compound; space group; system; functional; result; experimental value
MoNi7; P-6m2; -; mBEEF; density of states within about 0.4 eV of the Fermi energy 1.379 states/eV per atom; -
AgNCO; Cmcm; point defect Cr_Ag, on 1 of 8 sublattice sites; r²SCAN+rVV10; "theoretical max. energy gap near EF 0.542 eV; theoretical energy gap between occupied and unoccupied states 0.000 eV"; undoped AgNCO (Cmcm): optical gap = 4.0 eV (optical)
Sr3AsP; P3m1; -; DFT-PBEsol; "mass density 3.994 g/cm³; average nearest-neighbor distance 3.094 Å; mean separation ⟨d⟩ between phosphorus and its 8 closest neighbors 3.209 Å; mean separation ⟨d⟩ between arsenic and its 8 closest neighbors 3.223 Å"; -
MgZrPdCu; F-43m; neutral Pd-on-Mg antisite, 32-atom cell; DFT-PBEsol; density of states within about 0.4 eV of the Fermi energy 0.686 states/eV per atom; -